Simulation summary

1. YVO4 (space group Cmcm): DFT-HSE06 (remark: doubtful: it includes the strain energy of another functional's geometry) formation energy from the elements -3.13 eV per atom
2. monoclinic K2CaZn2Te4 (space group C2/m): DFT-r2SCAN ρ 4.263 g/cm^3, mean distance to the closest neighbouring atom 2.905 Å, cell parameter a 16.79 Å, b-axis length 4.406 Å, lattice constant c 8.508 Å, conventional unit-cell parameter β 109.9 °
3. tetragonal ScCuTe2 (space group P-42_1m): DFT-PBEsol formation energy from the elements -0.74 eV per atom
4. trigonal WTiSe3Te (space group P3m1): r2SCAN+rVV10 near-Fermi-level density of states (DOS, window half-width ≈ 0.4 eV) 0.355 states/eV per atom
5. C15 TaV2 (space group Fd-3m), +0.8% biaxial strain in the (111) plane: DFT-r2SCAN near-Fermi-level density of states (DOS, window half-width ≈ 0.2 eV) 1.529 states/eV per atom, strain energy 0.456 meV/atom, mean biaxial stress (tension positive) 1.084 GPa
6. rhombohedral CsIrSe2 (space group R-3m): DFT-HSE06 calculated direct band gap 2.133 eV
7. ScRhAu2 (space group P4/mmm): DFT-HSE06 average volume per atom 16.5 Å3/atom
8. rock salt HfC: DFT (LDA) near-Fermi-level density of states (DOS, window half-width ≈ 0.2 eV) 0.146 states/eV per atom, direction-averaged ωp 3.501 eV, direction-averaged ρλ 27.42 10⁻¹⁶ Ω m²
9. tetragonal NbRu5Al4 (space group P4/mmm): vdW-DF3-opt2 (remark: doubtful: it includes the strain energy of another functional's geometry) formation energy from the elements -0.60 eV per atom
10. rhombohedral SnSe2 (space group R-3m), at 3 GPa: vdW-DF3-opt1 average volume per atom 24.2 Å3/atom [expt.: SnSe2 (P-3m1) at ambient pressure: volume = 25.74 Å³/atom (diffraction)]
11. orthorhombic In3BSbAs3 (space group Amm2): DFT-r2SCAN average volume per atom 25.8 Å3/atom
12. hexagonal Mg2ZnBN3 (space group P6_3/mmc): PET-OMat-S (machine-learned potential) average volume per atom 12.4 Å3/atom